Computed values

formula, symmetry, case, method, remark, computed E_gap [eV], experiment
Au5Cr, Cmmm, under biaxial strain of -1.5% in the (001) plane, hybrid DFT (HSE06), -, 0.00, -
InCs2As, Amm2, -, hybrid DFT (HSE06), -, 0.68, -
In2IClBr4, P1, -, r²SCANh+SOC, -, 3.24, -
ordered Sc0.5In0.5N, R3m, under uniaxial strain of -0.75% in the [0001] direction, AM05, -, 1.31, -
W2N, P6_3/mmc, under biaxial strain of -0.8% in the (0001) plane, MS2, -, 0.00, -
Li2CO3, P63/mcm, -, DFT-PBEsol, -, 3.65, "Li2CO3 (C2/c): optical gap 7.5 eV (roughly, between 7.1 and 7.6 eV by the onset's assumed shape, at 295 K, by reflection electron energy loss spectroscopy)"
ordered Ge0.25Si0.75, Pmma, "under uniaxial strain of +2% in the [100] direction, other dimensions fixed", DFT (r2SCAN), -, 0.55, -
IrSrGe2, R-3m, under biaxial strain of +0.75% in the (0001) plane, DFT (r2SCAN), -, 0.00, -
beta-TiAl2O5, Cmcm, under uniaxial strain of +2.4% in the [010] direction, DFT (LDA), -, 2.95, -
IrSrNaH6, P3m1, -, hybrid DFT (HSE06), -, 4.09, -
In3P2As, P6_3mc, -, DFT-PBEsol, -, 0.21, -
Sc3IrGa2AlGe2, Amm2, -, hybrid DFT (HSE06), -, 0.00, -
PtS, P4_2/mmc, -, hybrid DFT (HSE06), -, 1.71, band gap 0.64 eV (thermal gap)
L21 AlCu2Ti, -, "under uniaxial strain of +3% in the [110] direction, other dimensions fixed", HISS, -, 0.00, -
Pt2ZrS2Te4, P3m1, under biaxial strain of +2.25% in the (0001) plane, HISS, -, 0.00, -
Al2TiSr3O9, P-3m1, under biaxial strain of -0.5% in the (0001) plane, hybrid DFT (HSE06), -, 0.00, -
Cd7S2Se2Te3, R3m, on the lattice of Hg7S2Se2Te3, HISS+SOC, -, 0.81, -
NbZnLaPbO6, R3, -, hybrid DFT (HSE06), -, 4.43, -
ZrTiZn4, Pmmm, -, hybrid DFT (HSE06), -, 0.00, -
CuC2N3, Cmcm, -, HSE06+D3, -, 3.92, -
TiMgN2, Pmmn, -, DFT (r2SCAN), -, 1.20, -
double perovskite WMnBa2O6, -, -, hybrid DFT (HSE06), not the ground state, 2.62, -
black P, Cmce, -, vdW-DF2, -, 0.43, "band gap 0.3 eV (black phosphorus, bulk)"
β-As2Te3, R-3m, -, HISS, -, 0.59, As2Te3 (C2/m): band gap 1.0 eV (298 K)
Sc2Se3, Immm, under uniaxial strain of -0.5% in the [010] direction, hybrid DFT (HSE06), -, 1.48, unstrained Sc2Se3 (Fddd): band gap 2.13 eV
wurtzite ZnO, P63mc, +2% uniaxial strain along [11-20], HISS, -, 3.44, "unstrained ZnO (P63mc): band gap 3.37 eV (powder, 10 K, photoluminescence)"
Zr3GeO8, P-43m, keeping the Zr3SnO8 lattice, DFT (r2SCAN), -, 4.33, -
FeGa2Al6, P-62m, -, HISS, -, 0.00, -
Ag2Cs3Cl2Br3, I4/mmm, "under uniaxial strain of +2% in the [110] direction, other dimensions fixed", DFT-PBEsol, -, 2.01, -
beta-Ga2O3, C2/m, -, hybrid DFT (HSE06), -, 4.18, band gap 4.6 eV (β)
1T-ZrTe2, -, "under uniaxial strain of +3% in the [11-20] direction, other dimensions fixed", HSEsol, -, 0.00, -
K2H2S, C2/c, -, hybrid DFT (HSE06), -, 4.78, -